PBE run on rock-salt SnTe [Fm-3m], (110) surface, 6.8 Å film finished: work function = 4.41 eV; vs lab value: SnTe (Fm-3m): work function 5.1 eV (8e+20 carriers per cm³, p-type, from Al-Al2O3-SnTe junction, tunnelling)
PBE run on bismuth-I, (11-20)-oriented surface, 9.2 Å film finished: work function = 4.07 eV; vs lab value: Bi (A7, R-3m): work function 4.36 eV (photoelectric)
r2SCAN run on hafnium carbide, slab cut parallel to the (001) plane, about 12 Å thick finished: density of states within about 0.2 eV of the Fermi level = 0.128 states/eV per atom
PW91 run on ReMoS4 [No. 8] (remark: doubtful: it includes the strain energy of another functional's geometry) finished: formation energy = -0.59 eV/atom
PBE run on tetragonal hafnia, (100)-oriented surface, 16.2 Å film finished: ionization energy = 5.64 eV
r2SCAN run on ilmenite nickel(II) titanate, (10-11)-oriented surface, 8.4 Å film finished: calculated band gap = 1.57 eV
PBEsol run on tungsten dioxide [No. 14] finished: volume = 9.9 Å³/atom; vs lab value: volume 11.09 Å³/atom (diffraction)
PBE run on epsilon-tantalum nitride [No. 189], (10-10)-oriented surface, 16.5 Å film finished: density of states within about 0.2 eV of the Fermi level = 0.232 states/eV per atom
PBE+D3(BJ) run on β-H2CdO2, neutral vacant Cd site (VCd), 30-atom cell finished: net spin moment of the cell = 1.998 μB, largest spin moment on one atom = 0.246 μB
r2SCAN run on zirconium trialuminide [No. 69] finished: density of states within about 0.4 eV of the Fermi level = 0.264 states/eV per atom
PBE+D4 run on In2TeSe [No. 160], two-dimensional (2D) nanosheet, 1 layer (remark: doubtful) finished: electron affinity = 4.11 eV
HSE06@PBE run on Mo2S3Se [No. 8], two-dimensional (2D) nanosheet, 1 layer (remark: doubtful) finished: electron affinity = 3.85 eV
r²SCAN+rVV10 run on Ta2PdS6 [C2/m], neutral S vacancy (site 1 of 3), 27-atom cell, from the pure elements (remark: doubtful: it includes the strain energy of another functional's geometry) finished: formation energy = 2.11 eV
PBE+D3(BJ) run on Sb2As2Se3Te3 [Cm] finished: lattice constant a = 6.966 Å, lattice constant b = 4.027 Å, lattice constant c = 19.14 Å
PBE run on B2 AlRh [Pm-3m], neutral Al-on-Rh antisite, 32-atom cell (remark: doubtful) finished: density of states within about 0.4 eV of the Fermi level = 0.338 states/eV per atom
PBEsol run on ZrHfSrBaO6 [No. 123], neutral Hf antisite on the Zr site (HfZr), 40-atom cell finished: mean outward shift of the defect site's first shell of neighbours = -0.013 Å, largest shift of a host atom = 0.018 Å
PBE+D3(BJ) run on Ti4S4Te3Se [P3m1] finished: formation energy = -1.14 eV/atom
PBEsol run on Heusler GaMnCo2, (110)-oriented surface, 4.0 Å film finished: surface energy = 2.41 J/m2
Tersoff (force field) run on CSi3 [No. 156], (11-20)-oriented surface, 8.4 Å film finished: surface energy = 0.83 J/m2
r²SCAN+rVV10 run on AlGe10Si [No. 1], middle pair (remark: doubtful: it includes the strain energy of another functional's geometry) finished: interaction energy of the pair (negative for attraction) = 0.068 eV
PBEsol run on Al5PAs4 [No. 44], (100)-oriented surface, 6.0 Å film finished: ionization energy = 5.40 eV
PBE run on AgPt [No. 123] (remark: doubtful) finished: density of states within about 0.4 eV of the Fermi level = 0.737 states/eV per atom
PBEsol run on sulvanite-type Cu3TaS4 [P-43m] finished: volume = 20.0 Å³/atom
PBEsol run on ferroelectric LiNbO3 [R3c], (11-20) surface, 7.7 Å film finished: ionization energy = 7.20 eV
rev-vdW-DF2 run on BiSnSbTe4 [No. 160] finished: formation energy = -0.22 eV/atom
MACE-MPA-0 (machine-learned potential) run on Mo3TiN4 [No. 187], Mn substitutional on Mo (MnMo) (site 2 of 2), 1 in 12 finished: substitution energy = 0.45 eV
PBE run on CoFe4 [No. 139] finished: density of states within about 0.2 eV of the Fermi level = 0.580 states/eV per atom, spin polarisation near the Fermi level = 13.46 %, largest spin moment on one atom = 2.618 μB
PBEsol run on L12 FePt3 (remark: not the ground state) finished: formation energy = -0.18 eV/atom; vs lab value: formation enthalpy -82.78 kJ/mol (high-temperature direct synthesis calorimetry)
PBEsol+U run on ZnAs [Pbca], (010) surface, 11.0 Å film (remark: doubtful: it includes the strain energy of another functional's geometry) finished: surface energy = 0.59 J/m2
MACE-MPA-0 (machine-learned potential) run on Sb4Se3Te3 [No. 12] (remark: without LO-TO splitting) finished: highest zone-center phonon frequency = 183 cm-1
PBE0 run on TiHfS4 [No. 156], vanadium substitutional on Ti, 1 in 4 (remark: doubtful: the k-mesh, or the interpolation on it, may be too coarse) finished: calculated widest gap near the Fermi level = 0.715 eV, calculated gap between filled and empty levels = 0.715 eV
PBE+D3(BJ) run on MoSeTe [Pm], sheet, 2 layers finished: cleavage energy = 0.50 J/m2